First-principles data

GW (G₀W₀@PBE) run on rhombohedral AlInS3 [R3c, rhombohedral], under biaxial strain of -1% in the (0001) plane finished: calculated minimum vertical band gap = 2.789 eV
HSE06 run on tetragonal Hg2MgTe4Zn [P-4m2, tetragonal], -1% strain applied along the [001] axis finished: calculated band gap = 1.15 eV
MACE-MPA-0 (machine-learned potential) run on orthorhombic Co2MoSi3Ti3 [Amm2, orthorhombic], under biaxial strain of -1% in the (001) plane finished: volume per atom = 13.5 A^3/atom
r²SCAN+rVV10 run on triclinic C16H14IN3Te2 [P1, triclinic] (remark: doubtful: the cell isn't fully relaxed) finished: formation energy = 0.07 eV per atom
r²SCAN+D3(BJ) run on GaCl3 [P-1], at 2 GPa finished: optical absorption threshold at 10 per micron = 5.210 eV, reflectance at 589 nm = 9.788 %, RI at 589 nm = 1.911, optical extinction coefficient at a wavelength of 589 nm = 0.000, RI at 193 nm = 2.264, optical extinction coefficient at a wavelength of 193 nm = 0.494
PET-OMat-S (machine-learned potential) run on orthorhombic Co2Fe2Mn3 [Fmmm, orthorhombic] finished: formation energy = 0.06 eV per atom
LAK run on orthorhombic ordered Sc0.2Al0.8N [Immm, orthorhombic], under biaxial strain of -3.6% in the (001) plane finished: volume per atom = 8.5 A^3/atom
vdW-DF3-opt1 run on trigonal C4MoSi2Ta [P3m1, trigonal], P = 4 GPa finished: volume per atom = 11.6 A^3/atom
HSE06 run on monoclinic Ge2MnSe4 [C2/m, monoclinic], parallel spins finished: maximum local spin moment = 3.975 μ_B
MACE-MPA-0 (machine-learned potential) run on Fe2Ga3 [P-3m1] (remark: without LO-TO splitting) finished: highest optical phonon frequency at Γ = 278 1/cm
rSCAN run on tetragonal Au6CrIn [P4/mmm, tetragonal], spin-paired calculation finished: density of states N(E) averaged over approximately EF ± 0.4 eV = 0.870 states/eV per atom
PBEsol run on tetragonal AgFPbTe [P4/nmm, tetragonal] finished: elastic constant C33 = 65.33 GPa, elastic constant C44 = 26.56 GPa, Poisson's ratio (Hill) = 0.336, polycrystalline longitudinal sound velocity = 3.176 km/s, speed of sound (shear waves, polycrystal) = 1.578 km/s, elastic-constant Debye temperature TD = 188.8 K
N12-SX run on orthorhombic MoNb2O8 [Cmm2, orthorhombic], under biaxial strain of +3% in the (001) plane finished: calculated band gap = 2.60 eV
PET-OMAD-S+D3(BJ) (machine-learned potential) run on orthorhombic ordered InP0.25As0.75 [Amm2, orthorhombic] finished: formation energy = -0.13 eV per atom
HSE06 run on Li6TeO6 [R-3] finished: volume per atom = 9.9 A^3/atom; vs experiment: volume 9.69 Å³/atom (diffraction)
PBEsol+DMFT run on tetragonal AuCo2CuPt4 [P4mm, tetragonal] finished: largest long-lived d-shell local moment in the paramagnetic state = 1.458 μ_B, largest instantaneous d-shell magnetic moment = 1.845 μ_B, quasiparticle mass renormalization = 2.775
HISS run on SrMoFeP2 [I-4m2], spins parallel finished: magnetic moment = 0.57 Bohr magnetons per atom
LDA run on trigonal S3Se3SnTi2 [P3m1, trigonal], uniaxial ε_[1-100] = -1.5%, ε⊥ = 0 finished: calculated band gap = 0.00 eV
HSE06 run on tetragonal Ge2LuOs2 [I4/mmm, tetragonal] finished: density of states N(E) averaged over approximately EF ± 0.2 eV = 0.427 states/eV per atom
rev-vdW-DF2 run on rhombohedral InLa3Te6 [R3m, rhombohedral] finished: volume per atom = 37.1 A^3/atom
SevenNet-l3i5 (machine-learned potential) run on Ta3As2 [P4/m] finished: formation energy = -0.40 eV per atom
PBEsol run on CaCu3O4 [Cmmm] (remark: doubtful) finished: formation energy = -1.16 eV per atom
PBEsol+SOC run on Sr2CoPO6 [Fm-3m] finished: magnetic moment = 0.40 Bohr magnetons per atom
HISS run on triclinic C18H14O2S2 [P-1, triclinic], P = 1 GPa finished: calculated minimum vertical band gap = 1.750 eV, directionally averaged hole effective mass (harmonic mean) = 1.459 m_0